Simulation summary

DFT-HSE06 gives orthorhombic YGaGeO₅ (Pbam, no. 55) a calculated least direct gap of 5.33 eV.
DFT-HSE06 predicts that hexagonal BaCuSb (P6₃/mmc, no. 194) has a calculated least direct gap of 0.61 eV.
DFT-HSE06 predicts that tetragonal Ac₂O₂Te (I4/mmm, no. 139) has a calculated least direct gap of 3.08 eV.
r²SCAN+rVV10 gives orthorhombic ZrNF (Fmmm, no. 69) a calculated least direct gap of 2.59 eV.
DFT-r2SCAN gives tetragonal NaSiBO₄ (I4̄, no. 82) a calculated least direct gap of 6.67 eV.
DFT-HSE06 gives Na2Ce2RhAs3 (P63/mmc) a calculated least direct gap of 0.76 eV.
DFT-HSE06 predicts that CsYSe2 (P63/mmc) has a calculated least direct gap of 3.49 eV.
DFT-HSE06 gives chalcopyrite LiGaTe₂ a calculated least direct gap of 2.64 eV. In experiments on it, the band gap is 2.31 eV (chalcopyrite).
DFT-HSE06 predicts that tetragonal SrBiS₂F (P4/nmm, no. 129) has a calculated least direct gap of 1.22 eV. As measured, it has an optical gap of 1.07 eV (at an unstated temperature, by optical absorption, on a powder).
DFT-PBEsol predicts that defect chalcopyrite CdGa₂S₄ has a calculated least direct gap of 2.16 eV. When it is measured, the smallest direct gap is 3.44 eV (direct, optical absorption).
DFT-HSE06 predicts that elpasolite Cs2LiLaCl6 (Fm-3m) has a calculated least direct gap of 6.32 eV.
DFT-HSE06 gives monoclinic Sr₃Sn₄S₇ (Cm, no. 8) a calculated least direct gap of 1.17 eV.
DFT-HSE06 predicts that rhombohedral Rb₂Pb(SeO₃)₂ (R3̄m, no. 166) has a calculated least direct gap of 4.76 eV.
PBE0 gives orthorhombic CsCaZrF₇ (Cmcm, no. 63) a calculated least direct gap of 9.23 eV and a density of 3.84 g/cm³.
r²SCAN+D4 gives monoclinic ordered HfNI₀.₅Cl₀.₅ (P2₁/m, no. 11) a calculated least direct gap of 2.54 eV.
DFT-HSE06 gives trigonal Na₃RhCl₆ (P3̄1c, no. 163) a calculated least direct gap of 3.64 eV.